First-principles data

1. Zn3As2 (P42/nmc): RPBE lattice parameter along the a axis 8.544 angstrom, c-axis lattice parameter 12.051 angstrom [experiment: a = 8.34, c = 11.78 Å (D5_9 type)]
2. rhombohedral S (R3̄): rVV10 lattice parameter along the a axis 10.702 angstrom, c-axis lattice parameter 4.221 angstrom [experiment: a = 10.818, c = 4.28 Å]
3. Ru2Si3 (Pbcn): vdW-DF-cx lattice parameter along the a axis 11.063 angstrom, b 8.964 angstrom, c-axis lattice parameter 5.536 angstrom [experiment: a = 10.991, b = 8.905, c = 5.495 Å (diffraction, on the paper's own axes)]
4. chalcopyrite AgInTe₂: RPBE lattice parameter along the a axis 6.678 angstrom, c-axis lattice parameter 13.167 angstrom [experiment: a = 6.42, c = 12.59 Å (chalcopyrite, 298 K)]
5. zinc-blende CuF: hybrid DFT (HSE06) lattice parameter along the a axis 4.871 angstrom
6. Co₃Sn₂S₂ (R3̄m): PBE0 lattice parameter along the a axis 5.451 angstrom, c-axis lattice parameter 13.305 angstrom [experiment: a = 5.369, c = 13.175 Å (rhombohedral, 298 K)]
7. Na₂In₂GeS₆ (Cc): r2SCANh lattice parameter along the a axis 12.147 angstrom, b 7.918 angstrom, c-axis lattice parameter 12.378 angstrom, interaxial angle β 108.64 degrees [experiment: a = 12.165, b = 7.821, c = 12.236 Å (single crystal, 293 K, single-crystal X-ray diffraction, on the paper's own axes)]
8. zircon GdVO₄: revPBE lattice parameter along the a axis 7.342 angstrom, c-axis lattice parameter 6.405 angstrom [experiment: a = 7.19, c = 6.33 Å (X-ray diffraction)]
9. NiCr2O4 (Fd-3m): r2SCAN0 lattice parameter along the a axis 8.290 angstrom [experiment: a = 8.299 Å (spinel, powder, XRD)]
10. CsSbSe₂ (P2₁/c): DFT (r2SCAN) lattice parameter along the a axis 7.853 angstrom, b 10.291 angstrom, c-axis lattice parameter 7.496 angstrom, interaxial angle β 102.22 degrees
11. K₃Nb₂AsSe₁₁ (Cc): vdW-DF2 lattice parameter along the a axis 15.545 angstrom, b 13.424 angstrom, c-axis lattice parameter 10.328 angstrom, interaxial angle β 100.94 degrees
12. NdScO3 (Pnma): vdW-DF3-opt2 lattice parameter along the a axis 5.795 angstrom, b 7.999 angstrom, c-axis lattice parameter 5.568 angstrom [experiment: a = 5.777, b = 8.005, c = 5.577 Å (diffraction, on the paper's own axes)]
13. Pd₂Al (Pnma): revPBE+D3 lattice parameter along the a axis 5.343 angstrom, b 4.040 angstrom, c-axis lattice parameter 7.708 angstrom
14. NdB₆ (Pm3̄m): revPBE lattice parameter along the a axis 4.156 angstrom [experiment: a = 4.126 Å (CaB6 type, single crystal, X-ray diffraction)]
15. YAuGe (P6₃mc): DFT (LDA) lattice parameter along the a axis 4.375 angstrom, c-axis lattice parameter 7.144 angstrom [experiment: a = 4.41, c = 7.309 Å (diffraction)]
16. V5Ge3 (I4/mcm): DFT (r2SCAN) lattice parameter along the a axis 9.589 angstrom, c-axis lattice parameter 4.825 angstrom [experiment: a = 9.566, c = 4.841 Å (polycrystal, powder X-ray diffraction)]